Computed values

Q: What does r²SCAN give for cubic Mg$_2$RhH$_6$ [Fm$\bar{3}$m, no. 225]?
A: The volume is 7.9 Å³ per atom.

Q: What does r²SCAN+rVV10 give for orthorhombic Ba$_2$SnTe$_3$ [Imm2, no. 44]?
A: The volume is 40.2 Å³ per atom.

Task: estimate the r²SCAN+rVV10 result for orthorhombic BeCN$_2$ [Pna2$_1$, no. 33].
Answer: volume 6.1 Å³ per atom

Q: What does r²SCAN+rVV10 give for CsAgLaBrCl4 [Ima2]?
A: The volume is 28.6 Å³ per atom.

Q: What does r²SCAN+rVV10 give for KCu2ClF5 [Cc]?
A: The volume is 15.8 Å³ per atom.

Q: What does r²SCAN+rVV10 give for orthorhombic Th$_2$SeS$_2$ [Pnma, no. 62] (spin-paired calculation)?
A: The volume is 24.2 Å³ per atom.

Task: estimate the r²SCANh result for rhombohedral NaScS$_2$ [R$\bar{3}$m, no. 166].
Answer: volume 20.0 Å³ per atom

Q: What does r²SCAN give for tetragonal TlRaAlF$_6$ [P4/nmm, no. 129]?
A: The volume is 16.4 Å³ per atom.

Q: What does r²SCAN give for tetragonal LiErO$_2$ [I4/mcm, no. 140]?
A: The volume is 10.0 Å³ per atom.
In experiments on LiErO2 (I41/amd), the volume is 12.53 Å³/atom (diffraction).

Q: What does r²SCAN give for palmierite-type Ba$_3$Nb$_2$O$_8$ [R$\bar{3}$m, no. 166]?
A: The volume is 17.4 Å³ per atom.
In experiments on it, the volume is 17.29 Å³/atom (diffraction).

Task: estimate the r²SCAN result for YMn2Ru4Si2 [I4/mmm].
Answer: volume 15.0 Å³ per atom

Q: What does r²SCAN give for tetragonal NdRhIn$_5$ [P4/mmm, no. 123]?
A: The volume is 23.5 Å³ per atom.

Task: estimate the r²SCAN+rVV10 result for orthorhombic Na$_2$CoSe$_2$ [Ibam, no. 72].
Answer: volume 22.5 Å³ per atom

Task: estimate the r²SCAN result for La3AgNiO6 [R-3c].
Answer: volume 13.8 Å³ per atom

Q: What does r²SCAN+rVV10 give for rhombohedral Cs$_6$OTeBr$_2$ [R3, no. 146]?
A: The volume is 48.3 Å³ per atom.

Q: What does r²SCAN give for rhombohedral Na$_2$Cu$_7$S$_8$ [R$\bar{3}$m, no. 166]?
A: The volume is 17.0 Å³ per atom.